Computed values

Q: What does SCAN give for WSSe (P3̄m1, No. 164)?
A: The calculated electronic band gap is 0.9 eV.
When WSSe (P3m1) is measured, the optical gap is 1.9 eV (film, 1 layer, 0 K, photoluminescence).

Task: estimate the revTPSS result for Ag₆SbAsO₈ (P23, No. 195).
Answer: near-Fermi-level density of states (DOS, window half-width ≈ 0.4 eV) 0.377 states/eV per atom and energy of mixing ΔE_mix (reference states: Ag₃AsO₄ and Ag₃SbO₄, both in space group P4̄3n) 4.794 meV/atom

Q: What does B3PW91 give for Pb₂TeS (P4/mmm, No. 123)?
A: The calculated electronic band gap is 1.1 eV.

Q: What does r2SCAN give for a two-dimensional crystal of β-indium monoselenide (P6₃/mmc, No. 194) (1L nanosheet) (remark: doubtful: it includes the strain energy of another functional's geometry)?
A: The formation energy per atom is -0.7 eV atom⁻¹.

Task: estimate the WC result for AgNiSn₂(101̄0) surface (P3̄m1, No. 164) (d_slab = 7.2 Å) (remark: doubtful: it includes the strain energy of another functional's geometry).
Answer: surface energy per unit area 1.0 J/m2

Task: estimate the r2SCAN result for Cs₂SnBrCl₅(100) surface (I4mm, No. 107) (d_slab = 14.8 Å) (remark: doubtful: it includes the strain energy of another functional's geometry).
Answer: surface energy per unit area 0.1 J/m2

Task: estimate the PBE result for a neutral V_Zr center (8-fold site) in Zr₃TiO₈ (I4̄2m, No. 121) (24-atom supercell).
Answer: mean outward relaxation of the nearest neighbours around the defect 0.221 Å and maximum change in position of a host atom 0.477 Å

Task: estimate the PBEsol result for Zn₂PI (P3m1, No. 156).
Answer: C13 7.88 GPa, C33 37.03 GPa and C44 5.22 GPa

Task: estimate the PBE result for lanthanum aluminum germanide (I4₁md, No. 109).
Answer: a-axis lattice constant 4.370 Å, c lattice constant 14.86 Å, ρ_calc 5.583 g cm⁻³, average distance from each atom to its closest neighbor 2.753 Å and minimum atomic pair distance r_min 2.479 Å
In the lab, it shows a = 4.339, c = 14.821 Å (tetragonal, ordered alpha-ThSi2 derivative, single crystal, 300 K, powder XRD).

Task: estimate the GLLB-SC result for a two-dimensional crystal of MgZnCl₄ (P2/m, No. 10) (thickness of 2 layers) (remark: doubtful).
Answer: average electron effective mass 0.53 m_0

Q: What does PBEsol give for YScAl₃N₅ (Cm, No. 8)?
A: The average electron effective mass is 0.37 m_0.

Q: What does PBEsol give for In₅As₄Sb (R3m, No. 160)?
A: The volume is 29 Å3/atom.

Q: What does LDA give for the (11-20) surface of InGaSb2 (P3m1) (4.5 Å film)?
A: The valence band maximum below the vacuum level is 5.2 eV.

Q: What does MACE-MPA-0 (machine-learned potential) give for Al6AsP2Sb3 (P31m)?
A: The GH is 31.24 GPa, the aggregate Young's modulus Y (VRH) is 81.31 GPa, the highest Γ-point phonon frequency of the simulation cell is 385.5 1/cm and the energy of mixing ΔE_mix (reference states: Al₂AsSb and Al₂PSb, both in space group P3m1) is -2.918 meV/atom.

Q: What does r2SCAN give for TaNbRu₂ (P4/mmm, No. 123)?
A: The lowest zone-centre optic mode frequency (negative when imaginary) is 109.7 1/cm.

Task: estimate the rev-vdW-DF2 result for a neutral Te-on-Nb antisite in NbWTe4 (P-6m2) (24-atom cell).
Answer: near-Fermi-level density of states (DOS, window half-width ≈ 0.4 eV) 0.410 states/eV per atom

Task: estimate the PBEsol result for antiperovskite Ca₃GeN.
Answer: volume 21 Å3/atom
In experiments on it, the volume is 21.53 Å³/atom (diffraction).

Task: estimate the PBE result for a neutral V_Nb center in HfNbC₂ (P4/mmm, No. 123) (32-atom supercell).
Answer: near-Fermi-level density of states (DOS, window half-width ≈ 0.4 eV) 0.261 states/eV per atom

Task: estimate the PBE+D3(BJ) result for a N_O center in mercury(II) oxide (P3₂21, No. 154) (-0.75% (0001) epitaxial strain, dopant fraction 1/12).
Answer: total magnetic moment per cell 1 Bohr magnetons and largest local magnetic moment (spin contribution) 0.518 Bohr magnetons

Task: estimate the PBEsol result for FePt₂Ni (Pmmm, No. 47).
Answer: Voigt-Reuss-Hill Poisson ratio ν_VRH 0.309, longitudinal sound velocity vl (polycrystalline) 4.871 km s⁻¹, isotropic aggregate VS 2.558 km s⁻¹ and ΘD (elastic) 361.3 K

Task: estimate the PBE result for monoclinic HfO2 (P21/c).
Answer: a-axis lattice constant 5.167 Å, unit-cell parameter b 5.218 Å, c lattice constant 5.343 Å and conventional unit cell angle β 99.73 deg
In the lab, HfO2 (P21/c) shows a = 5.116, b = 5.172, c = 5.295 Å (on the paper's own axes).

Task: estimate the PBE+D3(BJ) result for a sheet of ZrPI (P3m1) (1 layer).
Answer: cleavage energy Ecl 0.5 J/m2

Q: What does PBEsol give for lithium hexafluorohafnate (P3̄1m, No. 162)?
A: The formation energy per atom is -3.5 eV atom⁻¹.

Q: What does PBE give for InGaSe₂(110) surface (P4/mmm, No. 123) (d_slab = 8.5 Å)?
A: The near-Fermi-level density of states (DOS, window half-width ≈ 0.2 eV) is 0.419 states/eV per atom.